NaBaSb (P4/nmm, no. 129) | B3PW91 | calculated Eg^dir: 1.613 eV
YScO4 (Cm, no. 8), biaxially strained by +2% in the (010) plane | r2SCANh | calculated Eg^dir: 5.008 eV
Ba6Cu2AuBi3 (Immm, no. 71) | DFT-PBEsol (remark: doubtful: the gap is so narrow that the bands may be crossed or inverted) | calculated Eg^dir: 0.539 eV
CdZn6S7 (R3m, no. 160), shear strain of +1.8% between the [11-20] and [0001] directions | DFT-r2SCAN | calculated Eg^dir: 2.131 eV
Al2In2PAsSb2 (Fmm2, no. 42), uniaxially strained by -2% along [100] | DFT-HSE06 | calculated Eg^dir: 0.728 eV | E(ε) − E(0): 3.176 meV per atom | uniaxial stress (+ tensile, − compressive): -1.835 GPa
SrCO3 (R3m), -2.25% biaxial strain in the (11-20) plane | DFT (LDA) | calculated Eg^dir: 4.481 eV
In4AlGaN6 (Pm, no. 6), uniaxially strained by +1% along [100] | TASK | calculated Eg^dir: 1.036 eV
BaCaSnO4 (Cmcm, no. 63) | DFT-PBEsol | calculated Eg^dir: 2.738 eV
Ba3B2Ti3O12 (P-62m), +1.6% biaxial strain in the (0001) plane, other dimensions held | mBJ | calculated Eg^dir: 3.268 eV
NaIrS2 (P-3m1, no. 164) | TASK | calculated Eg^dir: 1.941 eV
CsBrF2 (Pnnm, no. 58), pressure: 6 GPa | r2SCAN+D4 | calculated Eg^dir: 3.857 eV
CuNbO3 (C2/m, no. 12), biaxially strained by -1.5% in the (100) plane | DFT-r2SCAN | calculated Eg^dir: 1.282 eV [experimental value: unstrained CuNbO3 (C2/m): smallest direct gap 2.09 eV (powder, diffuse reflectance)]